With GGA-PBE, we obtain for AlB2-type B2Ho ((0001) in-plane biaxial strain of +2%, no out-of-plane cell relaxation) a net magnetic moment of 1.26 μB per atom. In the lab, unstrained B2Ho (P6/mmm) shows a saturation moment per atom of 3.003 μB (single crystal, 2 K, SQUID magnetization at 5 T along the easy axis).

With GGA-PBE, we obtain for MnFe2Co4Ni5 [Pmm2] (-0.8% biaxial strain in the (001) plane) a net magnetic moment of 1.47 μB per atom.

With RPBE, we obtain for layered Li2MnO3 [C2/m] (+1.5% uniaxial strain along [100], other dimensions held) (remark: not the ground state) a net magnetic moment of 0.50 μB per atom.

With SCAN, we obtain for L12 Fe3Pt a net magnetic moment of 2.32 μB per atom. When Fe3Pt (Pm-3m) is measured, the saturation moment per atom is 2.2 μB (Cu3Au (L1_2) type, ordered, extrapolated to 0 K, magnetization).

Calculations on Cr2CuO4 [Fd-3m] (-0.75% biaxial strain parallel to (111)) with GGA-PBE yield a net magnetic moment of 0.71 μB per atom. In experiments on unstrained Cr2CuO4 (spinel), the saturation moment per atom is 0.103 μB (4.2 K, at 10 kOe).

With WC, we obtain for FeMnPd6 [P4/mmm] (using the MnFeNi6 cell parameters) a net magnetic moment of 0.97 μB per atom.

With PBE+U, we obtain for Al8Au4GdSi [I4/mmm] a net magnetic moment of 0.00 μB per atom.

Calculations on BiCCr3 [Cmcm] with GGA-PBE yield a net magnetic moment of 0.00 μB per atom.

Calculations on GeNbO8SiTi [I-4m2] with revTPSS yield a net magnetic moment of 0.08 μB per atom.

With DFT-LDA, we obtain for AlCo2Ti [P4/mmm] a net magnetic moment of 0.02 μB per atom. As measured, AlCo2Ti (Fm-3m) has a saturation moment per atom of 0.177 μB (at 4.2 or 5 K).

Calculations on an ultrathin sheet of Cl2FeGaO2 with GGA-PBEsol (remark: not the ground state) yield a net magnetic moment of 0.75 μB per atom.

Calculations on Ta2CrC3 [Immm] with TPSS yield a net magnetic moment of 0.37 μB per atom.

With PBE+U, we obtain for Rb2MnSe2O6 [R-3m] a net magnetic moment of 0.00 μB per atom.

Calculations on CaFeOS [Cmc2_1] with GGA-PBE yield a net magnetic moment of 0.00 μB per atom.

Calculations on As4Eu2Fe12P3 [P-6] with PBE+U yield a net magnetic moment of 0.13 μB per atom.

Calculations on MnGa4 [Im-3m] (+1.2% biaxial strain in the (001) plane) with GGA-PBEsol yield a net magnetic moment of 0.00 μB per atom.

With r²SCAN+rVV10, we obtain for Mo2ReS8V [P-6m2] a net magnetic moment of 0.14 μB per atom.

With PBE+U, we obtain for As2Co2CuO8 [P1] a net magnetic moment of 0.08 μB per atom.

With GGA-PBE, we obtain for CaCu5-type LaNi5 (-0.8% biaxial strain parallel to (0001)) a net magnetic moment of 0.22 μB per atom.

Calculations on ScVHg [I4mm] with r²SCAN (remark: not the ground state) yield a net magnetic moment of 0.33 μB per atom.

Calculations on Pb2FeTaO6 [P4/mmm] (on the lattice of Ba2FeTaO6) with LAK yield a net magnetic moment of 0.50 μB per atom.

With GGA-PBEsol, we obtain for Li2VSe2 [Fmm2] (-2% biaxial strain in the (001) plane) a net magnetic moment of 0.60 μB per atom.

Calculations on O5Pb2Rh2 [P4/mmm] with SCAN yield a net magnetic moment of 0.23 μB per atom.

With GGA-PBEsol, we obtain for Al5Co4Ni [P4/m] ((001) in-plane biaxial strain of -3.6%, no out-of-plane cell relaxation) a net magnetic moment of 0.00 μB per atom.

With GGA-PBEsol, we obtain for MnFeCo3Ni3 [P-4m2] (at 12 GPa) a net magnetic moment of 1.26 μB per atom.

Calculations on Co2FeMnNi4 [Pmm2] (+1% [001] uniaxial strain) with rSCAN yield a net magnetic moment of 1.54 μB per atom.

With GGA-PBEsol, we obtain for CdFeMg2O4 [P4/mmm] a net magnetic moment of 0.39 μB per atom.

With GGA-PBE, we obtain for Ni [Fm-3m] a net magnetic moment of 0.64 μB per atom. In the lab, Ni (Fm-3m) shows a saturation moment per atom of 0.6 μB (bulk value).

Calculations on Ba2MnO6Sn [P-3m1] (+0.5% [0001] uniaxial strain) with GGA-PBE yield a net magnetic moment of 0.30 μB per atom.

With GGA-PBEsol, we obtain for EuN2Sn [P3m1] (-0.8% biaxial strain parallel to (0001)) a net magnetic moment of 1.65 μB per atom.

Calculations on CoCuNi [C2] with GGA-PBE yield a net magnetic moment of 0.75 μB per atom.

With GGA-PBE, we obtain for MnSb2W [P-3m1] (using the VWSb2 cell parameters) a net magnetic moment of 0.41 μB per atom.